When Ga3AlPSb3 (space group Pmm2) is calculated with HSE06, the mean atomic volume is 26.6 Å3/atom.

We ran PBEsol on 9R perovskite BaSiO3 and found that its mean atomic volume is 11.7 Å3/atom.

When Hf6CdBi2 (space group P-62m, no. 189) is calculated with LDA (remark: doubtful: it includes the strain energy of another functional's geometry), the formation enthalpy is -0.07 eV atom⁻¹.

We ran HISS+SOC on AgAuNiSb (space group P3m1) and found that its mean atomic volume is 18.0 Å3/atom.

We ran PBEsol on PdAu4 (space group Immm, no. 71) and found that its mean atomic volume is 16.5 Å3/atom.

When MgZr3Pt2 (space group P4/mmm) is calculated with r2SCAN, the formation enthalpy is -0.67 eV atom⁻¹.

We ran LC-ωPBE on Na2ScBiSe2S2 (space group P2/m, no. 10) (+1% isotropic strain within the (001) plane) and found that its theoretical E_gap is 6.67 eV.

We ran vdW-DF2 on PdNiSi2 (space group P21/m, no. 11) (pressurized to 6 GPa) and found that its theoretical E_gap is 0.00 eV.

When Ag4Bi (space group C2/m, no. 12) (cell parameters taken from Ag4Sn) is calculated with r2SCAN, the nearest-neighbor distance averaged over all atoms is 2.849 angstrom and the mean distance between the bismuth site and the 12 closest atoms is 2.989 angstrom.

We ran PET-OMAD-S (machine-learned potential) on Mo6SnPb (space group Pm-3, no. 200) and found that its formation enthalpy is 0.22 eV atom⁻¹.

When V2Sn2S5Se3 (space group Pm, no. 6) is calculated with HLE17, the magnetization M is 0.18 μB/atom.

When YNi4B (space group P6/mmm, no. 191) (pressurized to 10 GPa) is calculated with vdW-DF2, the near-Fermi-level density of states (DOS, window half-width ≈ 0.4 eV) is 0.520 states/eV per atom.

When trigonal BaSi2 (space group P-3m1) (-1.6% uniaxial strain along [11-20]) is calculated with r2SCAN, the a is 4.053 angstrom, the c-axis lattice parameter is 5.396 angstrom, the crystal density is 4.232 g/cc, the nearest-neighbor distance averaged over all atoms is 2.717 angstrom, the shortest Si–neighbor distance in the first coordination shell is 2.421 angstrom and the longest Si–X distance (X = first-shell neighbor) is 2.439 angstrom. As measured, BaSi2 (high-pressure form, EuGe2 type, P-3m1) has a density of 4.26 g/cm³. As measured, unstrained BaSi2 (P-3m1) has a = 4.065, c = 5.347 Å (polycrystal, powder XRD).

When LaAlO3 (space group Pm-3m, no. 221) (cell parameters taken from LaGaO3) is calculated with HSE06, the E_onset (α = 10 μm⁻¹) is 5.668 eV, the power reflection coefficient at 589 nm is 11.87 %, the n at 589 nm is 2.051, the optical constant k at λ = 589 nm is 0.000, the n at 193 nm is 2.721 and the optical constant k at λ = 193 nm is 0.804. Experiment gives unstrained LaAlO3 (phase not stated) a refractive index of 4.98 (at 299792 nm, at 1 THz).

We ran MACE-MPA-0 (machine-learned potential) on NbMo3 (space group Immm) and found that its bulk modulus B is 291 GPa.

We ran r²SCAN+rVV10 on ordered PbS0.75Se0.25 (space group Pmm2, no. 25) and found that its mean atomic volume is 26.6 Å3/atom.

When ordered Hf3Ge0.5Si0.5 (space group Pm-3, no. 200) is calculated with HSE06, the bulk modulus B is 120 GPa.

When Ta4Mo (space group R-3m, no. 166) is calculated with EAM (force field), the elastic stiffness coefficient c44 is 69.93 GPa, the Poisson's ratio from the Hill-averaged bulk and shear moduli is 0.330, the longitudinal sound speed in the polycrystalline material is 4.436 km/s, the polycrystalline transverse sound velocity is 2.232 km/s and the Debye temperature ΘD from the average sound velocity is 287.2 K.

We ran LDA on TiZr2Cu (space group P4mm, no. 99) and found that its near-Fermi-level density of states (DOS, window half-width ≈ 0.2 eV) is 0.750 states/eV per atom and its average vF is 2.391 10⁵ m/s.

When LaMnSbO6 (space group P312) is calculated with PBEsol, the formation enthalpy is -2.27 eV atom⁻¹.

When IrPd (space group I41/amd, no. 141) is calculated with HSE06, the theoretical E_gap is 0.00 eV.

When SrMnSn (space group P4/nmm, no. 129) (pressurized to 2 GPa) is calculated with r2SCAN, the a is 4.618 angstrom, the c-axis lattice parameter is 7.574 angstrom, the crystal density is 5.372 g/cc, the nearest-neighbor distance averaged over all atoms is 3.003 angstrom, the shortest Sn–neighbor distance in the first coordination shell is 2.815 angstrom and the longest Sn–X distance (X = first-shell neighbor) is 2.815 angstrom. In the lab, SrMnSn (P4/nmm) at ambient pressure shows a = 4.659, c = 7.743 Å (diffraction).

We ran PET-OMat-S (machine-learned potential) on Co6VSi4 (space group P-6m2, no. 187) and found that its mean atomic volume is 11.5 Å3/atom.

We ran LDA on Sr4O2TeSe (space group Amm2, no. 38) (remark: doubtful: it includes the strain energy of another functional's geometry) and found that its formation enthalpy is -2.37 eV atom⁻¹.